Computed values

| Compound | Symmetry | System | experiment | Theory | Remark | Result |
|---|---|---|---|---|---|---|
| HfZrS2Se2 | - | sheet | - | DFT-PBE | - | lattice constant a 3.730 Å; b-axis lattice constant 6.456 Å; mean nearest-neighbour (NN) spacing 2.611 Å; vertical height h between the lowest and highest atoms 3.247 Å; shortest Hf nearest-neighbour distance 2.568 Å; longest Hf–neighbour distance in the first coordination sphere 2.692 Å |
| Ti | Im-3m | - | volume = 17.68 Å³/atom (298 K, diffraction) | GFN1-xTB (tight binding) | - | atomic volume 17.7 Å3/atom |
| platinum dioxide | - | ultrathin sheet, biaxial in-plane strain ε = -0.8% | - | DFT-PBEsol | - | lowest optical-branch frequency at the BZ center (negative for an imaginary mode) 503.4 cm⁻¹ |
| β-silver selenide | - | - | a = 4.35, b = 7.075, c = 7.769 Å (powder X-ray diffraction, on the paper's own axes), density = 8.216 g/cm³ (288 K) | DFT-r2SCAN | - | lattice constant a 4.450 Å; b-axis lattice constant 7.067 Å; c lattice constant 7.673 Å; ρ 8.113 g cm⁻³; mean nearest-neighbour (NN) spacing 2.657 Å; shortest Ag nearest-neighbour distance 2.648 Å |
| MgAl2ZrO6 | R32 | - | - | DFT-PBE | - | lattice constant a 5.147 Å; c lattice constant 12.65 Å; ρ 4.557 g cm⁻³; mean nearest-neighbour (NN) spacing 1.924 Å |
| HZO | Pmmn | biaxially strained by +0.8% in the (001) plane | - | PET-OMat-S (machine-learned potential) | - | strain energy per atom 2.490 meV per atom; half-trace of the in-plane stress tensor (compression negative) 4.317 GPa |
| InGaAlSb3 | Imm2 | +2% biaxial strain in the (100) plane, other dimensions held | - | PET-OMat-S (machine-learned potential) | - | strain energy per atom 7.861 meV per atom; half-trace of the in-plane stress tensor (compression negative) 1.863 GPa |
| KRbMn2O3 | R-3m | - | - | vdW-DF-C09 | not the ground state | DOS near EF (about ±0.2 eV) 0.539 states/eV per atom; electron spin polarization in an energy window around EF -13.85 %; largest local magnetic moment (spin contribution) 3.658 Bohr magnetons |
| Ca2V3O8 | C2/m | - | - | PBE+U | - | largest local magnetic moment (spin contribution) 1.040 Bohr magnetons |
| BiFe7O12 | Cm | - | - | PBE+U | - | atomic volume 10.9 Å3/atom |
| CdSnSb2 | P3m1 | P = 3 GPa | - | PW91 | - | DOS near EF (about ±0.2 eV) 0.255 states/eV per atom; average Fermi velocity 3.444 10⁵ m/s |
| BaSr2V2O8 | R-3m | - | - | PBE+U | - | calculated gap between occupied and unoccupied bands at the sampled k-points (may overestimate the band gap, reported as 0 below 0.1 eV) 3.76 eV |
| CoTe | P63/mmc | at 2 GPa | - | PET-OMat-S (machine-learned potential) | - | atomic volume 17.1 Å3/atom |
| PtPdSi | P-62m | - | - | SevenNet-l3i5 (machine-learned potential) | - | Voigt–Reuss–Hill shear modulus 27.94 GPa; Young's modulus (Voigt–Reuss–Hill average) 79.84 GPa; C11 235.3 GPa; C12 198.4 GPa; C13 162.2 GPa; C33 199.2 GPa |
| CdNiCl4 | I-4 | - | - | PBE+U | - | largest local magnetic moment (spin contribution) 1.544 Bohr magnetons |
| GaAlPAs | Pmm2 | [010] axis strained uniaxially by -1.6% | - | rSCAN | - | average electron effective mass 0.34 m_0 |
| GeSi5 | C2/m | under uniaxial strain of -1.5% in the [001] direction, other dimensions fixed | - | DFT-PBEsol | - | mean nearest-neighbour (NN) spacing 2.347 Å; shortest Ge nearest-neighbour distance 2.384 Å; longest Ge–neighbour distance in the first coordination sphere 2.436 Å |
| NiZnSn2 | P-3m1 | - | - | DFT (LDA) | - | calculated band gap Eg 0.00 eV |
| MgCdHgTe3 | P3m1 | - | - | HSE06@PBE | - | calculated band gap Eg 1.09 eV |
| layered hexagonal aluminum nitride | P63/mmc | - | AlN (P63mc): volume = 10.43 Å³/atom (diffraction) | DFT-PBEsol | - | atomic volume 9.8 Å3/atom |
| RbPbI2Br | P4/mmm | P = 1 GPa | - | PET-OMAD-S (machine-learned potential) | - | atomic volume 43.4 Å3/atom |
| LaPtAl3 | I4mm | - | - | DFT-PBEsol | - | DOS near EF (about ±0.2 eV) 0.503 states/eV per atom |
| GeSb2Se4 | - | ultrathin sheet, uniaxial strain εyy = -1%, y in-plane and ⊥ shortest lattice vector | - | rev-vdW-DF2 | doubtful | electron affinity χ 4.92 eV |
| Cr3Ni2Ge | I-42d | - | - | DFT-PBE | - | formation energy from the elements 0.06 eV per atom |